Simulation summary

compound, symmetry, case, method, result, lab value
monoclinic V₂MnAg₂F₁₄, "C2/m, no. 12", -, PBE+U, unit-cell edge length a 8.916 Å; length of lattice vector b 6.550 Å; c 9.094 Å; conventional-cell β 90.70 degrees, -
orthorhombic Zn₄CoTb₄Ge₆, "Cmc2₁, no. 36", -, DFT-PBE, unit-cell edge length a 4.255 Å; length of lattice vector b 18.21 Å; c 15.65 Å, -
monoclinic Mn₃Cu₉Sm₂P₇, "Pm, no. 6", -, DFT-PBE, unit-cell edge length a 9.545 Å; length of lattice vector b 3.816 Å; c 9.556 Å; conventional-cell β 119.9 degrees, -
monoclinic ZnMg₇O₈, "P2/m, no. 10", "biaxial ε∥ = -1.5%, (010) plane", DFT-PBE, unit-cell edge length a 5.136 Å; length of lattice vector b 3.035 Å; c 9.837 Å; density 3.998 g/cm^3; ⟨dNN⟩ 2.092 Å; shortest center-to-vertex distance in the O coordination polyhedron 2.082 Å, -
orthorhombic TaV₃RbO₉, "Pmn2₁, no. 31", -, PBE+U, unit-cell edge length a 3.884 Å; length of lattice vector b 6.356 Å; c 15.07 Å, -
Ti3VSi3Ge, Pm, -, DFT-PBE, unit-cell edge length a 4.996 Å; length of lattice vector b 3.614 Å; c 7.016 Å; density 4.916 g/cm^3; ⟨dNN⟩ 2.484 Å; conventional-cell β 110.5 degrees, -
rhombohedral NiCoMo₂Si₂, "R3̄m, no. 166", "biaxial ε∥ = +1%, (0001) plane", DFT-PBEsol, unit-cell edge length a 4.014 Å; c 18.50 Å; density 7.058 g/cm^3; ⟨dNN⟩ 2.359 Å; shortest center-to-vertex distance in the Co coordination polyhedron 2.370 Å; distance from Co to its farthest first-shell neighbor 2.431 Å, -
tetragonal SnCaCl₄, "P4/nmm, no. 129", pressurized to 3 GPa, rev-vdW-DF2, unit-cell edge length a 5.169 Å; c 10.36 Å; density 3.606 g/cm^3; ⟨dNN⟩ 2.722 Å; shortest center-to-vertex distance in the Ca coordination polyhedron 2.855 Å; distance from Ca to its farthest first-shell neighbor 2.981 Å, -
orthorhombic Ir₄YSrC₄, "F222, no. 22", -, DFT-PBEsol, unit-cell edge length a 6.399 Å; length of lattice vector b 9.323 Å; c 9.436 Å; density 11.72 g/cm^3; ⟨dNN⟩ 2.165 Å; shortest center-to-vertex distance in the Ir coordination polyhedron 1.976 Å, -
Ca2Ni5Ga6Al6, R-3m, -, DFT-PBE, unit-cell edge length a 8.901 Å; c 13.11 Å, -
orthorhombic Fe₄Ho₃Ge₄, "Immm, no. 71", -, DFT-PBE, unit-cell edge length a 4.145 Å; length of lattice vector b 6.775 Å; c 13.40 Å, -
orthorhombic Zr₂HfO₆, "Immm, no. 71", pressurized to 5 GPa, DFT (LDA), unit-cell edge length a 3.527 Å; length of lattice vector b 4.989 Å; c 10.58 Å; density 8.150 g/cm^3; ⟨dNN⟩ 2.152 Å; shortest center-to-vertex distance in the Hf coordination polyhedron 2.147 Å, -
tetragonal SiGe₂N₄, "I4̄2d, no. 122", "biaxial ε∥ = -1.5%, (001) plane", DFT-PBEsol, unit-cell edge length a 6.630 Å; c 6.725 Å; density 5.154 g/cm^3; ⟨dNN⟩ 1.768 Å; shortest center-to-vertex distance in the N coordination polyhedron 1.740 Å; distance from N to its farthest first-shell neighbor 1.843 Å, -
Ti4TaW3C4, Cm, +3% biaxial strain in the (001) plane, DFT-r2SCAN, unit-cell edge length a 10.89 Å; length of lattice vector b 6.076 Å; c 5.922 Å; density 10.18 g/cm^3; ⟨dNN⟩ 2.117 Å; shortest center-to-vertex distance in the C coordination polyhedron 2.080 Å, -
hexagonal MoWSe₄, "P6̄m2, no. 187", "biaxial ε∥ = +2%, (0001) plane", r²SCAN+D3(BJ), unit-cell edge length a 3.368 Å; c 12.92 Å; density 7.789 g/cm^3; ⟨dNN⟩ 2.543 Å; shortest center-to-vertex distance in the W coordination polyhedron 2.545 Å; distance from W to its farthest first-shell neighbor 2.545 Å, -
Li2AuBi, F-43m, -, DFT-PBEsol, unit-cell edge length a 6.689 Å; density 9.316 g/cm^3; ⟨dNN⟩ 2.897 Å; shortest center-to-vertex distance in the Bi coordination polyhedron 2.897 Å; distance from Bi to its farthest first-shell neighbor 2.897 Å, a = 6.65 Å (diffraction)